- ScSb₃Se₂Te₄ (space group R3m, no. 160): r²SCAN+D3(BJ) volume 30 Å³/atom
- Ge₄RuP₄ (space group P1, no. 1), under biaxial strain of +3% in the (001) plane, other dimensions fixed: HSE06 mean distance to the nearest neighbour 2.375 Å, shortest distance from P to its first shell of neighbours 2.334 Å, longest distance from P to its first shell of neighbours 2.452 Å
- NbTiCN (space group Pmm2, no. 25): PBEsol lowest optical phonon at the zone centre (negative if imaginary) 134.9 cm⁻¹
- CuTi₂Ge (space group P4/mmm, no. 123), under biaxial strain of +1% in the (001) plane, other dimensions fixed: r2SCAN density of states within about 0.2 eV of the Fermi level 0.935 states/eV per atom, mean Fermi velocity 2.618 10⁵ m/s, energy relative to the unstrained cell 2.667 meV/atom, mean in-plane stress, positive in tension 2.715 GPa
- Er₂O₂S (space group P-3m1, no. 164): HSE06 volume 16 Å³/atom
- Au₃AsSe₄ (space group P-43m, no. 215): TASK density of states within about 0.2 eV of the Fermi level 0.484 states/eV per atom
- AlCu₂Ag (space group Ama2, no. 40), in the AgCu₂Sn lattice: LDA theoretical band gap 0.0 eV
- full-Heusler AuBa₂Sb: GW (G0W0@r²SCAN) theoretical band gap 1.2 eV
- NbGaBa₂O₆ (space group I4/mmm, no. 139), in the Sr₂GaNbO₆ lattice: PBEsol (remark: without LO-TO splitting) top optical phonon 841 cm-1
- rhombohedral EuOF: HSE06 largest spin moment on one atom 5.964 μB
- Cd₅ZnS₄Se₂ (space group Cm, no. 8): PBEsol mean electron mass 0.10 m_e
- Cu₄PdSr (space group P-6m2, no. 187): MS-PBEl density of states within about 0.2 eV of the Fermi level 0.288 states/eV per atom
- Al₅P₂As₂Sb (space group Imm2, no. 44), under 4 GPa pressure: MS-PBEl theoretical band gap 1.1 eV
- CuO (space group P4₂/mmc, no. 131): LDA (remark: without LO-TO splitting) top optical phonon 558 cm-1; vs measured: CuO (monoclinic (tenorite), C2/c): highest zone-centre phonon = 625 cm⁻¹ (powder, 300 K, Raman spectroscopy)
- In₅N₃P₂ (space group R3m, no. 160): PET-MAD-S 1.6 (machine-learned potential) shear modulus (Hill average) 40.15 GPa, Young's modulus (Hill average) 105.9 GPa, elastic constant C11 157.4 GPa, elastic constant C12 64.60 GPa, elastic constant C13 60.44 GPa, elastic constant C33 191.2 GPa
- cubic CdS (space group F-43m, no. 216): PBEsol+D4 highest zone-centre vibration of the computed cell 292.8 cm⁻¹
- W₂Nb₂C₃ (space group R3m, no. 160): r2SCAN volume 12 Å³/atom
- Mo₂Ge (space group P-31m, no. 162): HSE06 (remark: doubtful: it relaxed to a cell whose proportions differ from the given one's by over 8%) theoretical band gap 0.0 eV
- CaSrO₂ (space group Pnma, no. 62): r2SCAN static permittivity 15
- Ti2PtAl3 (space group P3m1): EAM (force field) (remark: doubtful: it relaxed to a cell whose proportions differ from the given one's by over 8%) lowest optical phonon at the zone centre (negative if imaginary) 39.50 cm⁻¹
- Al₃PSb₂ (space group P3m1, no. 156), +1.6% axial strain in the [0001] direction: LDA theoretical band gap 0.2 eV
- Mo₄NbZr (space group P-3m1, no. 164), in the WNbMo₄ lattice: OFR2 density of states within about 0.2 eV of the Fermi level 0.622 states/eV per atom
- Y₄CNS₂ (space group P2/m, no. 10): PET-OMat-S (machine-learned potential) volume 18 Å³/atom
- Hg₃Sb₂BrCl (space group P1, no. 1): rVV10 shear modulus (Hill average) 8.28 GPa, Young's modulus (Hill average) 21.83 GPa, highest zone-centre vibration of the computed cell 230.7 cm⁻¹, Poisson's ratio (Hill average) 0.319